TiNbRu4Al2 [R-3m], +0.5% biaxial strain in the (0001) plane by r2SCAN meta-GGA => unit cell dimension a 4.338 Å, cell length c 21.05 Å, density ρ 8.699 g/cc, average nearest-neighbor distance 2.613 Å, smallest first-neighbour distance of niobium 2.635 Å, d_max from Nb to its first coordination shell 2.655 Å
Na₄AsBr [#139] by vdW-DF-C09 => frequency of the lowest Γ-point optical mode (negative values denote imaginary frequencies) 53.05 1/cm
Sr₂AgGaO₄ [#123], [110], [001] shear strain component = +1.5% by PET-OMAD-S (machine-learned potential) => strain energy 0.183 meV per atom, shear stress σs 0.263 GPa
vacancy-ordered double perovskite potassium hexachlorostannate [#225] by RPBE (remark: doubtful: it includes the strain energy of another functional's geometry) => enthalpy of formation -1.41 eV atom⁻¹; vs observed: formation enthalpy -1477 kJ/mol (298 K)
PbIn [#166] by GGA-PBEsol => mean density of states in a window of roughly ±0.2 eV centred on EF 0.451 states/eV per atom, average vF 12.02 10⁵ m/s, unscreened plasma energy averaged over polarisation directions 8.524 eV, Drude plasma frequency for light polarized in the basal plane 8.552 eV, c-axis Drude plasma frequency 8.467 eV, orientationally averaged ρλ figure of merit 8.980 10⁻¹⁶ Ω m²
lead sulfate [#31], in the CdSO₄ lattice by GGA-PBE => average nearest-neighbor distance 1.636 Å, mean distance between the lead site and the 6 closest atoms 2.537 Å
half-Heusler ScNiBi, (001) biaxial strain, ε = -0.8% by GGA-PBE => V/N 20.1 A^3/atom
Ge₃Si₃N₈ [#166] by revPBE (remark: doubtful: it includes the strain energy of another functional's geometry) => enthalpy of formation -0.39 eV atom⁻¹
ReMoO₆ [#99] by GGA-PBEsol => density ρ 5.815 g/cc, average nearest-neighbor distance 1.843 Å, unit cell dimension a 5.333 Å, cell length c 3.797 Å, mean distance between the rhenium site and the 5 closest atoms 1.864 Å
ZrGeO4 [Cmmm] by GGA-PBE => CBM effective mass 0.38 m0
wurtzite SiGe [P63mc] by GGA-PBE => computed lowest direct bandgap 0.450 eV
Al4AsSb3 [R3m] by SevenNet-0 (machine-learned potential) => bulk elastic modulus 52 GPa
V₃Cr₆Co₃C₂ [#44] by GGA-PBE => enthalpy of formation -0.01 eV atom⁻¹
Pb₂AlNbO₆ [#123], (110) biaxial strain, ε = +3.6% by PBE0@PBE => computed energy band gap 3.27 eV
VPtTe₄ [#10], (001) biaxial strain, ε = +1% by PBE+D3(BJ) => computed energy band gap 0.00 eV
rutile GeO2 [P42/mnm], at 3 GPa by HSE06@PBE => computed lowest direct bandgap 3.589 eV; vs observed: GeO2 (rutile, P42/mnm) at ambient pressure: band gap 4.68 eV (10 K, optical absorption)